Calculations on monoclinic O4 Zn2 Zr1 in Pc with r2SCAN yield an atomic volume of 11.6 Å3/atom.

With r2SCAN+rVV10, we obtain for orthorhombic F8 Ge1 Hf1 in Pbcm an atomic volume of 11.6 Å3/atom.

With r2SCAN, we obtain for rhombohedral Al3 B1 C4 Si1 in R3m an atomic volume of 11.1 Å3/atom.

Calculations on monoclinic Ni2 O4 Sr1 in P21/m with r2SCAN+U yield an atomic volume of 12.1 Å3/atom.

With r2SCAN, we obtain for triclinic Ge3 Nb1 in P-1 an atomic volume of 18.2 Å3/atom.

Calculations on tetragonal Ni1 Pt1 S2 in P4/mbm with r2SCAN+rVV10 yield an atomic volume of 16.1 Å3/atom.

With r2SCAN+U, we obtain for braunite Mn7SiO12 an atomic volume of 10.5 Å3/atom. Experiment gives it a volume of 10.38 Å³/atom (diffraction).

With r2SCAN+U, we obtain for orthorhombic LiFeP2O7 (lithium iron(III) diphosphate) in Aem2 an atomic volume of 13.4 Å3/atom. When LiFeP2O7 (P21) is measured, the volume is 11.60 Å³/atom (diffraction).

Calculations on GaTiSbO6 in P21/c with r2SCAN+rVV10 yield an atomic volume of 10.6 Å3/atom.

Calculations on trigonal Bi1 Nd1 O6 Pt1 in P-31c (non-spin-polarized) with r2SCAN+rVV10 yield an atomic volume of 14.1 Å3/atom.

With r2SCAN, we obtain for CdGa2O2 in P21/c an atomic volume of 15.8 Å3/atom.

With r2SCAN, we obtain for tetragonal Ca1 Fe1 In1 in P4mm an atomic volume of 23.5 Å3/atom.